{"formula": "Li8PbHg4Sn3Te16", "sg": "P-4", "xc": "r2SCAN+rVV10", "D_calc [g/cm3]": 5.48, "energy above the convex hull of competing phases [meV/atom]": 36, "cohesive energy [eV atom⁻¹]": 2.71}
{"formula": "Ti6TaPd9", "sg": "P4/nmm", "xc": "r²SCAN", "compression modulus [GPa]": 175}
{"formula": "Cu23O12", "sg": "P-1", "xc": "r²SCAN", "elastic shear modulus [GPa]": 6, "tensile modulus [GPa]": 19}
{"formula": "CaGa2Sb2", "sg": "R-3m", "xc": "r2SCAN+rVV10", "compression modulus [GPa]": 50}
{"formula": "Si2N2Te", "sg": "Cmc2_1", "xc": "derived from a search for surface states (r2SCAN)", "surface band gap as a percentage of the bulk gap at the semi-local level [%]": 84}
{"formula": "RhGe", "sg": "P2_1/c", "xc": "r²SCAN", "net magnetization [μB per atom]": 0.0}
{"formula": "CsYSc4Zr2N8", "sg": "P2_1/m", "xc": "r²SCAN", "net magnetization [μB per atom]": 0.0}
{"formula": "Ti2Ga2Al5", "sg": "I4/mmm", "xc": "r²SCAN", "net magnetization [μB per atom]": 0.0}
{"formula": "PbGe4O10", "sg": "Pnnm", "xc": "r2SCAN+rVV10", "average volume per atom [Å³ per atom]": 10}
{"formula": "GdAg18Rh5F36", "sg": "C2/m", "xc": "r²SCAN", "D_calc [g/cm3]": 6.45, "energy above the convex hull of competing phases [meV/atom]": 24, "cohesive energy [eV atom⁻¹]": 3.51}
{"formula": "CuV2O5", "sg": "P-1", "case": "He_i defect", "xc": "r²SCAN", "interstitial helium binding energy [eV]": -0.32, "relaxation volume of one He interstitial [Å^3]": 0.5, "net spin moment change of the simulation cell after inserting one helium atom [μ_B]": 0.00}
{"formula": "CsAl7Sb4As2Te2", "sg": "I-4m2", "xc": "r2SCAN+rVV10", "D_calc [g/cm3]": 4.32, "energy above the convex hull of competing phases [meV/atom]": 37, "cohesive energy [eV atom⁻¹]": 3.56}
{"formula": "TbMgPd", "sg": "P-62m", "case": "(11-20) surface, another cut", "xc": "r²SCAN", "surface energy γ [J m-2]": 1.1}
{"formula": "Zn12TiS13", "sg": "R3", "case": "(52-70) surface", "xc": "r²SCAN", "remark": "on the first side of (52−70), next to Ti", "DFT-r2SCAN energy of side-by-side H2 dissociation products [eV]": -0.04}
{"formula": "Ta49Si15", "sg": "P1", "xc": "r²SCAN", "net magnetization [μB per atom]": 0.0}
{"formula": "Ba2ScInSnO3", "sg": "P4/nmm", "case": "(100) surface", "xc": "r²SCAN", "surface energy γ [J m-2]": 0.5}
{"formula": "reidite (ZrSiO4)", "xc": "HSE06", "ΔHf [eV atom⁻¹]": -3.2, "lab value": "ZrSiO4 (phase not stated): formation enthalpy = -2034.7 kJ/mol, or -3.5147 eV/atom (298 K)"}
{"formula": "Ti8Al4CN3", "sg": "P-3m1", "case": "(10-12) surface", "xc": "r²SCAN", "WF [eV]": 3.7}
{"formula": "Li12PtMo5O24", "sg": "P1", "case": "(101) surface", "xc": "r²SCAN", "remark": "may be polar", "surface energy γ [J m-2]": 0.5}
{"formula": "Ti2CN", "sg": "R-3m", "xc": "r²SCAN", "average volume per atom [Å³ per atom]": 10}
{"formula": "Pb3BiTe4", "sg": "Pm-3m", "case": "H_i defect", "xc": "r2SCAN+rVV10", "relaxation volume of one H interstitial [Å^3]": 2.3, "net spin moment change of the simulation cell after inserting one hydrogen atom [μ_B]": 0.00}
{"formula": "marcasite-type RuSb2", "xc": "HSE06", "calculated minimum vertical gap between the valence and conduction bands [eV]": 0.90, "lab value": "smallest direct gap = 0.79 eV (orthorhombic marcasite-type, single crystal, along c, infrared reflectivity)"}
{"formula": "RbTlSn2O3", "sg": "P213", "xc": "r²SCAN", "ΔHf [eV atom⁻¹]": -1.3}
{"formula": "Li2HoYTe4", "sg": "P2/m", "case": "(31-1) surface", "xc": "r2SCAN+rVV10", "remark": "4f levels left out", "ionisation energy [eV]": 5.1}